First-principles data

Formula & Symmetry & Case & Method & Remark & Result & expt. \\
\hline
cubic diamond (carbon) & - & - & CHGNet 0.3.0 (machine-learned potential) & - & Vickers hardness (empirical estimate) 37.08 GPa; longitudinal speed of sound in a polycrystal 13.58 km/s; transverse speed of sound in a polycrystal 8.377 km/s; elastic Debye temperature 1540 K & microindentation hardness 100 GPa (diamond), longitudinal speed of sound 17.5 km/s (diamond), transverse speed of sound 12.3 km/s (diamond, derived from measured elastic constants), Debye temperature 2230 K (compiled low-temperature limit) \\
α-Si3N4 & P31c & -3% biaxial strain in the (0001) plane & DFT-PBE & - & volume 10.2 Å³/atom & unstrained Si3N4 (P31c): volume 10.49 Å³/atom (diffraction) \\
ZrVSi2 & Pmmm & - & DFT-PBE & - & bulk modulus 132 GPa & - \\
trigonal Mg$_{2}$Cd$_{4}$SeS$_{5}$ & P3m1, no. 156 & - & MACE-MPA-0+D3(BJ) (machine-learned potential) & - & lowest optical phonon at the zone centre (negative if imaginary) 19.04 cm⁻¹ & - \\
orthorhombic SnZrPb$_{2}$O$_{6}$ & Amm2, no. 38 & -2% biaxial strain in the (100) plane & DFT-r2SCAN & doubtful & hole mass (harmonic mean over directions) 0.690 m_e; energy relative to the unstrained cell 11.14 meV/atom & - \\
monoclinic Si$_{2}$CO$_{6}$ & C2, no. 5 & - & DFT-PBE & - & calculated smallest direct gap 6.154 eV & - \\
rhombohedral Co$_{7}$Mo$_{3}$Nb$_{3}$ & R3m, no. 160 & +1% uniaxial strain along [0001] & DFT-r2SCAN & - & density of states within about 0.4 eV of the Fermi level 1.145 states/eV per atom; energy relative to the unstrained cell 1.613 meV/atom; uniaxial stress, positive in tension 3.977 GPa & - \\
monoclinic SnRuSr$_{2}$O$_{6}$ & C2/m, no. 12 & +1% biaxial strain in the (100) plane & DFT-PBE & - & lattice constant a 9.834 Å; lattice constant b 5.741 Å; lattice constant c 5.829 Å; density 6.103 g/cm³; mean distance to the nearest neighbour 2.127 Å; shortest distance from O to its first shell of neighbours 2.025 Å & - \\
rhombohedral TiZrCa$_{2}$O$_{6}$ & R3m, no. 160 & - & DFT-PBEsol & - & formation energy -3.23 eV/atom & - \\
rhombohedral Ge$_{2}$Si$_{3}$ & R3m, no. 160 & +3% biaxial strain in the (0001) plane & Tersoff (force field) & - & volume 22.0 Å³/atom & - \\
cubic FeZn$_{2}$Si & Fm$\bar{3}$m, no. 225 & - & DFT-PBE & not the ground state & calculated band gap 0.00 eV & - \\
trigonal GaInCu$_{2}$O$_{4}$ & P$\bar{3}$m1, no. 164 & - & SevenNet-0 (machine-learned potential) & - & shear modulus (Hill average) 31.35 GPa; Young's modulus (Hill average) 87.43 GPa; elastic constant C11 165.8 GPa; elastic constant C12 93.89 GPa; elastic constant C13 107.7 GPa; elastic constant C33 380.6 GPa & - \\
orthorhombic barium titanium oxide & - & -1.2% biaxial strain in the (001) plane & rigid-ion Morse (force field) & doubtful & volume 12.6 Å³/atom & unstrained BaTiO3 (Amm2): volume 12.87 Å³/atom (diffraction) \\
CoCdZn2O4 & Pm & - & DFT-PBE & - & largest spin moment on one atom 2.546 μB & - \\
GeSSe & - & sheet, -2% biaxial strain in its plane & MACE-MPA-0 (machine-learned potential) & - & lowest optical phonon at the zone centre (negative if imaginary) 129.5 cm⁻¹ & - \\
L10 MnPt & - & +1.5% shear strain between [100] and [001] & RPBE & - & density of states within about 0.4 eV of the Fermi level 0.501 states/eV per atom; largest spin moment on one atom 3.659 μB & unstrained MnPt (tetragonal, P4/mmm): ordered moment 4.3 μB (for Mn, 290 K) \\
In4GaAlN6 & P3m1 & - & DFT-PBE & - & electron effective mass 0.07 m_e & - \\
rhombohedral WTa$_{4}$C$_{5}$ & R$\bar{3}$m, no. 166 & - & MACE-MPA-0 (machine-learned potential) & - & volume 11.0 Å³/atom & - \\
Ce2SbO2 & I4/mmm & - & SCAN & - & magnetic moment 0.22 μB/atom & - \\
monoclinic Sn$_{2}$Cu$_{5}$Ag & Pm, no. 6 & +1% biaxial strain in the (010) plane & DFT-PBE & doubtful & density of states within about 0.2 eV of the Fermi level 0.279 states/eV per atom & - \\
tetragonal SnPbCs$_{2}$Cl$_{6}$ & P4/m, no. 83 & - & RPBE & - & calculated band gap 1.86 eV & - \\
ZnReN2 & P63/mmc & - & DFT-r2SCAN & - & calculated band gap 0.00 eV & - \\
14H-SiC & P3m1 & +1.5% biaxial strain in the (10-10) plane & HSE06@PBE & - & calculated smallest direct gap 3.913 eV & unstrained SiC (3C, F-43m): smallest direct gap 6.0 eV (298 K) \\
hexagonal MoTaS$_{4}$ & P$\bar{6}$m2, no. 187 & - & DFT (LDA) & doubtful: it includes the strain energy of another functional's geometry & formation energy -1.32 eV/atom & - \\